* tetragonal WSi2 in I4/mmm, biaxially strained by -2.4% in the (001) plane: DFT (r2SCAN) DOS within ~0.2 eV of EF 0.078 states/eV per atom
* Pb5STe4 in I4/mmm, at 4 GPa: DFT (PBEsol) lattice parameter a 4.386 angstrom, unit cell dimension c 30.91 angstrom, mass density 8.818 g/cm^3, mean distance to the closest neighbouring atom 3.034 angstrom, minimum first-shell distance around S 2.862 angstrom, first-shell S bond distance (max.) 3.101 angstrom
* Hf3TiN4 in R-3m: DFT (PBEsol) volume 11.0 Å³ per atom
* YGaO3 in R-3c: DFT-LDA reciprocal of the direction-averaged inverse hole effective mass 1.145 m₀
* 1T-HfSe2 in P-3m1, biaxially strained by +1% in the (0001) plane: GW (G0W0@PBE) calculated E_gap 0.92 eV; vs observed: HfSe2 (P-3m1): band gap 1.13 eV (n-type)
* ZrNbSe2Te2, sheet: DFT (PBE) DOS within ~0.2 eV of EF 0.566 states/eV per atom
* RuVO4 in P21/c, biaxially strained by -1% in the (001) plane: PET-OMAD-S (machine-learned potential) volume 8.9 Å³ per atom
* TaReS2Se2 in P-6m2: DFT (r2SCAN) (remark: doubtful: it includes the strain energy of another functional's geometry) E_f -0.61 eV per atom
* V3Mn2Ga6 in Pmmn: DFT (PBE) lattice parameter a 5.153 angstrom, unit-cell edge length b 8.377 angstrom, unit cell dimension c 7.361 angstrom
* InSbSeTe2, 2D form: DFT (PBEsol) calculated E_gap 0.23 eV
* Ba2PbRuO6 in C2/m: MACE-MPA-0 (machine-learned potential) (remark: without LO-TO splitting) maximum zone-center phonon frequency (no LO-TO splitting) 509 cm^-1
* half-Heusler LiInGe: PET-OMAD-S (machine-learned potential) volume 20.7 Å³ per atom
* Zr3CN2 in P-3m1, biaxially strained by +2% in the (0001) plane: DFT (PBEsol) volume 12.5 Å³ per atom
* ordered In0.5Ga0.5P in P3m1, biaxially strained by -0.75% in the (10-10) plane: MACE-MPA-0 (machine-learned potential) volume 23.6 Å³ per atom
* ZrTaC in P3m1: DFT (PBE) mass density 10.23 g/cm^3, mean distance to the closest neighbouring atom 2.235 angstrom, lattice parameter a 3.203 angstrom, unit cell dimension c 5.192 angstrom, Zr-site bond length averaged over the 3 nearest neighbours 2.308 angstrom
* ordered Sn0.0625Si0.25Ge0.6875 in Pm, biaxially strained by +1% in the (010) plane: DFT (PBE) (remark: doubtful: the gap is so narrow that the bands may be crossed or inverted) calculated minimum vertical band gap 0.087 eV
* Cd2ZnSeTe2 in P3m1, biaxially strained by -0.8% in the (10-10) plane: DFT (PBEsol) volume 29.8 Å³ per atom
* MoPC in Pmm2: revTPSS DOS within ~0.2 eV of EF 0.487 states/eV per atom
* Ti3MoN2 in Imm2, biaxially strained by -3% in the (001) plane: DFT (r2SCAN) DOS within ~0.2 eV of EF 0.600 states/eV per atom
* Co2AgAl3 in Cm, 1.5 GPa: DFT (PBEsol) DOS within ~0.2 eV of EF 0.535 states/eV per atom
* ordered Ta0.5Nb0.5 in Cmmm: DFT (r2SCAN) shear sound speed (polycrystalline) 1.972 km s⁻¹, ΘD (elastic) 252.6 K; vs observed: Ta0.5Nb0.5 (alloy, Im-3m): Debye temperature 261 K
* BiIn2GaSe6 in R3, +5.4% shear deformation between [11-20] and [0001]: DFT (PBE) (remark: doubtful) reciprocal of the direction-averaged inverse hole effective mass 0.582 m₀
* ordered Ge0.25Si0.75O2 in C2: rigid-ion Morse (force field) volume 14.5 Å³ per atom
* InGaNSb in R3m: PW91 (remark: without LO-TO splitting) maximum zone-center phonon frequency (no LO-TO splitting) 511 cm^-1
* MoReTe4 in Cm: r2SCAN+rVV10 calculated E_gap 0.00 eV
* MgTiO3 in P4mm: hybrid DFT (HSE06) calculated E_gap 4.68 eV; vs observed: MgTiO3 (R-3): band gap 3.7 eV (298 K)
* cuprite Cu2O, -3% uniaxial strain parallel to [111]: DFT (PBE) lowest zone-centre optic mode frequency (negative when imaginary) 68.38 cm^-1
* ZrTaVSi6 in P2: DFT (r2SCAN) E_f -0.43 eV per atom
* HfSSe, 2D form, +2% in-plane biaxial strain: r2SCAN+rVV10 (remark: doubtful) electron affinity χ 4.93 eV
* ScGe2SbTe5 in P3m1: rev-vdW-DF2 volume 29.1 Å³ per atom
* In5Ga3Se5S3 in Pm, biaxially strained by +2% in the (001) plane: r2SCAN+D3(BJ) reciprocal of the direction-averaged inverse hole effective mass 0.250 m₀, energy relative to the unstrained structure 6.289 meV per atom, average of the two in-plane principal stresses (tension taken as positive) 1.904 GPa
* BaCoO2 in P3121: DFT (PBEsol) volume 15.9 Å³ per atom; vs observed: volume 16.62 Å³/atom (diffraction)